| Crystal | Symmetry | measured | Theory | Remark | Result |
|---|---|---|---|---|---|
| platinum telluride (PtTe) | #166 | a = 3.961, c = 19.815 Å (ZrCl-type rhombohedral, 200 K, hexagonal setting, single crystal x-ray diffraction) | DFT (LDA) | - | length of lattice vector a 3.935 Å; unit-cell edge length c 19.691 Å |
| rocksalt AgBr | - | highest zone-centre phonon 85 cm⁻¹ (25 K, far-infrared reflection) | PET-OMAD, harmonic, on a structure that the potential relaxed and DFT didn't | without LO-TO splitting | top zone-centre optical mode 90 cm^-1 |